DFT results

Within PET-OMAD-S (machine-learned potential), Al₅C₃N (P6₃mc) (under uniaxial strain of -0.5% in the [112̄0] direction) is found to have a volume of 11.3 Å³ per atom. Experimentally, unstrained Al5C3N (P63mc) has a volume of 11.22 Å³/atom (diffraction).
Within DFT-r2SCAN, nickel germanide (NiGe) (P2₁3) is found to have a volume of 12.7 Å³ per atom. Experiment gives NiGe (Pnma) a volume of 13.40 Å³/atom (diffraction).